{"formula": "alpha-CuInSe2", "xc": "AM05", "volume [Å³ per atom]": 24.3, "experiment": "volume 24.30 Å³/atom (293 K, diffraction)"}
{"formula": "Hf3Ge2", "sg": "P4/mbm", "xc": "RPBE", "formation energy [eV per atom]": -0.65}
{"formula": "PtSe2", "sg": "P-3m1", "xc": "revPBE", "remark": "it relaxed far from the starting structure; the highest of several in any direction", "LO phonon at Γ [cm⁻¹]": 220}
{"formula": "AlB2-type CrB2", "xc": "vdW-DF-cx", "spin moment of Cr [μB]": 1.13, "experiment": "ordered moment 0.5 μB (hexagonal C32 (AlB2-type), single crystal, for Cr, neutron scattering)"}
{"formula": "A15 Nb3Sn", "xc": "optB86b-vdW", "bulk modulus [GPa]": 173, "experiment": "bulk modulus 160 GPa (300 K)"}
{"formula": "bismuthinite (Bi2S3)", "sg": "Pnma", "xc": "PBE0", "remark": "the highest of several in any direction", "LO phonon at Γ [cm⁻¹]": 318}
{"formula": "Ga4SnS7", "sg": "Pc", "xc": "LAK", "lattice constant a [Å]": 7.417, "lattice constant b [Å]": 6.479, "lattice constant c [Å]": 12.642, "cell angle β [degrees]": 106.25, "experiment": "a = 7.269, b = 6.361, c = 12.408 Å (293 K, X-ray diffraction, on the paper's own axes)"}
{"formula": "rock-salt EuSe", "xc": "RPBE", "spin moment of Eu [μB]": 6.83, "experiment": "ordered moment 6.96 μB (NaCl type, for Eu, extrapolated to 0 K)"}
{"formula": "NbSe3", "sg": "P21/m", "xc": "LAK", "lattice constant a [Å]": 10.447, "lattice constant b [Å]": 3.559, "lattice constant c [Å]": 16.146, "cell angle β [degrees]": 108.47}
{"formula": "distorted rutile MoO2", "xc": "r²SCAN+D3", "lattice constant a [Å]": 5.522, "lattice constant b [Å]": 4.865, "lattice constant c [Å]": 5.624, "cell angle β [degrees]": 120.21, "experiment": "a = 5.61, b = 4.85, c = 5.62 Å (monoclinic MoO2, powder, P21/c setting, XRD Rietveld refinement, on the paper's own axes)"}
{"formula": "GdSi", "sg": "Pnma", "xc": "r²SCAN+D3", "lattice constant a [Å]": 7.912, "lattice constant b [Å]": 3.849, "lattice constant c [Å]": 5.752, "experiment": "a = 7.973, b = 3.858, c = 5.753 Å (diffraction, on the paper's own axes)"}
{"formula": "orthorhombic CuFe2S3", "xc": "PBE+D3", "remark": "D3 may have made this false", "formation energy [eV per atom]": -0.45}
{"formula": "scheelite-type SrWO4", "xc": "LDA", "static dielectric constant": 9.5, "experiment": "static permittivity 8.6 (powder, microwave permittivity measurement)"}
{"formula": "Re2Al", "sg": "I4/mmm", "xc": "PBE+D3", "lattice constant a [Å]": 2.977, "lattice constant c [Å]": 9.546, "experiment": "a = 2.98, c = 9.58 Å (powder)"}
{"formula": "LuCd4O(BO3)3", "sg": "Cm", "xc": "PBE", "volume [Å³ per atom]": 12.2, "experiment": "volume 11.77 Å³/atom (293 K, diffraction)"}
{"formula": "α-CdSO4", "xc": "PBE+D3", "volume [Å³ per atom]": 12.5, "experiment": "volume 12.12 Å³/atom (diffraction)"}
{"formula": "cubic SrF2", "case": "after r2SCAN+rVV10 structural relaxation", "xc": "r²SCAN", "electronic permittivity": 2.17, "experiment": "electronic permittivity 2.07 (on a single crystal)"}
{"formula": "kagome-staircase Ni3V2O8", "xc": "PBEsol", "isotropic shear modulus [GPa]": 66.3, "isotropic Young's modulus [GPa]": 173, "isotropic Poisson's ratio": 0.306, "elastic constant C11 [GPa]": 233, "elastic constant C12 [GPa]": 106, "elastic constant C13 [GPa]": 101}
{"formula": "dolomite CaMg(CO3)2", "xc": "r²SCAN", "lattice constant a [Å]": 4.813, "lattice constant c [Å]": 15.980, "experiment": "a = 4.808, c = 16.01 Å (dolomite, 299 K, X-ray diffraction)"}
{"formula": "L12 LuPt3", "sg": "Pm-3m", "case": "on the r2SCAN structure", "xc": "RPA", "cohesive energy [eV per atom]": 6.25}
{"formula": "Na2Ti3O7", "sg": "P21/m", "case": "r²SCAN-relaxed geometry", "xc": "r²SCANh", "computed least direct gap [eV]": 4.50, "experiment": "optical gap 3.7 eV (pristine, undoped, UV-vis diffuse reflectance)"}
{"formula": "half-Heusler HfCoSb", "xc": "r²SCAN+D3", "isotropic shear modulus [GPa]": 95.0, "isotropic Young's modulus [GPa]": 237, "isotropic Poisson's ratio": 0.250, "elastic constant C11 [GPa]": 312, "elastic constant C12 [GPa]": 81.3, "elastic constant C13 [GPa]": 81.3, "experiment": "Young's modulus 192 GPa (sound velocities)"}
{"formula": "rock-salt NiO", "xc": "rev-vdW-DF2", "isotropic shear modulus [GPa]": 77.4, "isotropic Young's modulus [GPa]": 206, "isotropic Poisson's ratio": 0.332, "elastic constant C11 [GPa]": 366, "elastic constant C12 [GPa]": 125, "elastic constant C13 [GPa]": 125, "experiment": "shear modulus 84 GPa (298 K, fully dense), Young's modulus 231.9 GPa (single crystal, 298 K), Poisson's ratio 0.28 (single crystal, 298 K), C11 271 GPa (298 K, ultrasonic), C12 125 GPa (NaCl-type, 296 K)"}
{"formula": "zircon ErVO4", "xc": "PBE0", "isotropic shear modulus [GPa]": 57.4, "isotropic Young's modulus [GPa]": 152, "isotropic Poisson's ratio": 0.326, "elastic constant C11 [GPa]": 263, "elastic constant C12 [GPa]": 51.4, "elastic constant C13 [GPa]": 92.5, "experiment": "C11 256.6 GPa (Brillouin scattering), C12 53 GPa (Brillouin scattering), C13 79 GPa (Brillouin scattering)"}
{"formula": "D03 Fe3Ga", "xc": "BLYP", "spin moment of Fe [μB]": 2.43, "experiment": "ordered moment 1.7 μB (for Fe)"}
{"formula": "TeI4", "sg": "I41/amd", "xc": "B3LYP", "remark": "it relaxed far from the starting structure", "computed band gap [eV]": 3.36}
{"formula": "In4Se3", "sg": "Pnnm", "xc": "r²SCAN", "volume [Å³ per atom]": 28.6}
{"formula": "cubic Sc2O3", "sg": "Ia-3", "xc": "HSE06+D3", "computed band gap [eV]": 5.75, "experiment": "band gap 6.3 eV (bixbyite)"}
{"formula": "BaTm2ZnO5", "sg": "Pnma", "xc": "RPBE", "volume [Å³ per atom]": 14.1, "experiment": "volume 13.57 Å³/atom (diffraction)"}
{"formula": "orthorhombic SiP", "sg": "Cmc21", "xc": "r²SCANh", "lattice constant a [Å]": 3.518, "lattice constant b [Å]": 20.501, "lattice constant c [Å]": 14.521, "experiment": "a = 3.526, b = 20.563, c = 13.666 Å (single crystal, 293 K, single-crystal X-ray diffraction, on the paper's own axes)"}
{"formula": "CoF2", "sg": "P42/mnm", "xc": "r²SCAN0", "spin moment of Co [μB]": 2.67, "experiment": "ordered moment 2.57 μB (rutile, powder, for Co, neutron diffraction)"}
{"formula": "Ni2ZrAl", "sg": "Fm-3m", "xc": "r²SCANh", "formation energy [eV per atom]": -0.63}